With PBE, we obtain for LiAgBiNbO₆ [R3, no. 146] a heat of formation of -1.46 eV atom⁻¹. With LDA, we obtain for TaMoSe4 [Cm] (remark: doubtful: it includes the strain energy of another functional's geometry) a heat of formation of -0.78 eV atom⁻¹. With r²SCAN+rVV10, we obtain for ordered BiSbSe₀.₅S₀.₅Te₂ [Cm, no. 8] (remark: doubtful: it includes the strain energy of another functional's geometry) a heat of formation of -0.25 eV atom⁻¹. Calculations on ThCd₃ intermetallic [P6₃/mmc, no. 194] with PBEsol yield a heat of formation of -0.16 eV atom⁻¹. With PBE, we obtain for ScInGe₂O₇ [C2, no. 5] a heat of formation of -2.05 eV atom⁻¹. With r2SCAN, we obtain for the titanium sulfide TiS₂ [P3̄m1, no. 164] (remark: doubtful: it includes the strain energy of another functional's geometry) a heat of formation of -1.50 eV atom⁻¹. When TiS2 (P-3m1) is measured, the formation enthalpy is -400.8 kJ/mol (298.15 K). With PBEsol, we obtain for CsKAg2TiTe4 [Pma2] a heat of formation of -0.68 eV atom⁻¹. Calculations on Heusler NbRu₂Al with PET-OMAD-S (machine-learned potential) yield a heat of formation of -0.64 eV atom⁻¹. Calculations on the tin oxide SnO₂ [P3₁21, no. 152] with PBE+D3(BJ) yield a heat of formation of -1.20 eV atom⁻¹. When SnO2 (tetragonal, P42/mnm) is measured, the formation enthalpy is -580.7 kJ/mol (298 K). With PBE, we obtain for AuCuAl4 [Cmme] a heat of formation of -0.16 eV atom⁻¹. With PBEsol+D3(BJ), we obtain for δ-GaSe [P63mc] (remark: doubtful: it includes the strain energy of another functional's geometry) a heat of formation of -0.51 eV atom⁻¹. Experimentally, GaSe (P-6m2) has a formation enthalpy of -159 kJ/mol, or -0.824 eV/atom (298 K). Calculations on In4As3Sb [I-42m] with PBE+D3(BJ) yield a heat of formation of -0.14 eV atom⁻¹. Calculations on Mo₃Al₃Si₂Ge [C2, no. 5] with PBE yield a heat of formation of -0.34 eV atom⁻¹. Calculations on ordered Si₁.₅Ge₀.₅N₂O [P1, no. 1] with PBE yield a heat of formation of -1.35 eV atom⁻¹. Calculations on a sheet of HfTiS2Se2 [Cm] (1 layer) with PET-OMat-S (machine-learned potential) (remark: doubtful: it includes the strain energy of another functional's geometry) yield a heat of formation of -1.32 eV atom⁻¹. With PBE, we obtain for the magnesium antimonide MgSb₂ [P2₁/m, no. 11] (remark: doubtful: it includes the strain energy of another functional's geometry) a heat of formation of -0.05 eV atom⁻¹. With PBEsol, we obtain for ordered Hf₀.₅Ti₀.₅O₂ [Pmc2₁, no. 26] a heat of formation of -3.27 eV atom⁻¹. In experiments on Hf0.5Ti0.5O2 (orthorhombic alpha-PbO2 type, disordered, Pbcn), the formation enthalpy is -3.513 eV/atom (powder, 298 K, oxide-melt solution calorimetry with tabulated oxide enthalpies). With PBEsol, we obtain for SnSeO₄ [Pnma, no. 62] a heat of formation of -0.92 eV atom⁻¹. With PBE, we obtain for the palladium platinum germanide Pd₂Pt₄Ge₃ [Amm2, no. 38] a heat of formation of -0.44 eV atom⁻¹. Calculations on HgMg₃Zn₂S₄Se₂ [Cm, no. 8] with PET-OMAD-S (machine-learned potential) yield a heat of formation of -0.95 eV atom⁻¹. Calculations on θ-Al2O3 [C2/m] with PBE+D3(BJ) (remark: doubtful: it includes the strain energy of another functional's geometry) yield a heat of formation of -3.00 eV atom⁻¹. In experiments on Al2O3 (rhombohedral, R-3c), the formation enthalpy is -1675.7 kJ/mol (298 K). With PBEsol, we obtain for ordered Cd₀.₅Hg₀.₂₅Zn₀.₂₅S [P3m1, no. 156] a heat of formation of -0.53 eV atom⁻¹. Calculations on Ta3Nb3P2N4 [P1] with PET-OMat-S (machine-learned potential) yield a heat of formation of -0.77 eV atom⁻¹. Calculations on ZrGeSi [Fdd2] with PET-OMat-S (machine-learned potential) yield a heat of formation of -0.55 eV atom⁻¹.